Computed values

Bi2I4O13 (P212121), r²SCAN-relaxed geometry / hybrid DFT (HSE06) / theoretical least direct gap: 4.46 eV
double perovskite cesium sodium iron chloride, geometry from r2SCAN+U with rVV10 dispersion / r2SCANh / theoretical least direct gap: 2.76 eV; vs expt.: optical gap 2.48 eV (at 90 K, by optical absorption, on a single crystal)
BaPd(IO3)4 (P1), on the r2SCAN structure / mTASK / theoretical least direct gap: 2.79 eV; vs expt.: band gap 1.97 eV (UV-vis diffuse reflectance)
1T-platinum(IV) sulfide (P-3m1), geometry optimized at the r²SCAN+rVV10 level / LC-ωPBE / theoretical least direct gap: 6.17 eV